Experiment gives Ni0.75Pd0.25 (alloy, Fm-3m) a saturation moment per atom of 0.59 μB. Ni3Pd (#139) was studied in DFT (r2SCAN), where its net magnetization equals 0.67 μB/atom.
CdCrO3 (P-1) was studied in r2SCAN+U, where its net magnetization equals 0.40 μB/atom.
Within DFT (r2SCAN), Ni2Ir (#62) is found to have a net magnetization of 0.80 μB/atom.
Within DFT (r2SCAN), L12 VPd3 is found to have a net magnetization of 0.00 μB/atom.
Y3Mg4 (#139) was studied in DFT (r2SCAN), where its net magnetization equals 0.06 μB/atom.
Within DFT (r2SCAN), Y2Cr2C3 (C2/m) is found to have a net magnetization of 0.00 μB/atom.
Fe6CoPd12 (R-3) was studied in DFT (r2SCAN), where its net magnetization equals 1.33 μB/atom.
Within DFT (r2SCAN), YFe3Ge2 (P63/mmc) is found to have a net magnetization of 0.00 μB/atom.
Tl2ScNb6Cl18 (#148) was studied in DFT (r2SCAN), where its net magnetization equals 0.04 μB/atom.
Within r2SCAN+U+rVV10, Cs2InVBr6 (#225) is found to have a net magnetization of 0.00 μB/atom.
Within r2SCAN+rVV10, Rb2GdCl5 (Pnma) is found to have a net magnetization of 0.88 μB/atom.
Within DFT (r2SCAN), ScNi8Au3 (#160) is found to have a net magnetization of 0.28 μB/atom.
Rb3LiPu2O6 (#12) was studied in r2SCAN+U, where its net magnetization equals 0.67 μB/atom.
Ba5Sr2MgZn2 (#127) was studied in DFT (r2SCAN), where its net magnetization equals 0.00 μB/atom.
Within DFT (r2SCAN), GdO2 (#12) is found to have a net magnetization of 0.00 μB/atom.
Within r2SCAN+rVV10, KBePuSe3 (#11) is found to have a net magnetization of 0.83 μB/atom.
LiAgPuF6 (#163) was studied in r2SCAN+U, where its net magnetization equals 0.44 μB/atom.
NbCoIrGa (#216) was studied in DFT (r2SCAN), where its net magnetization equals 0.50 μB/atom.
Within r2SCAN+U, TlFeSbF6 (#1) is found to have a net magnetization of 0.44 μB/atom.
Sr2VS4 (P21/m) was studied in r2SCAN+rVV10, where its net magnetization equals 0.00 μB/atom.
CrMnFeSb (F-43m) was studied in DFT (r2SCAN), where its net magnetization equals 0.50 μB/atom.
Within DFT (r2SCAN), Y3FeGa3Sn2 (#189) is found to have a net magnetization of 0.00 μB/atom.
Within r2SCAN+U, LuCr4Am3O12 (Pm) is found to have a net magnetization of 0.00 μB/atom.
CeI2F (#194) was studied in r2SCAN+rVV10, where its net magnetization equals 0.00 μB/atom.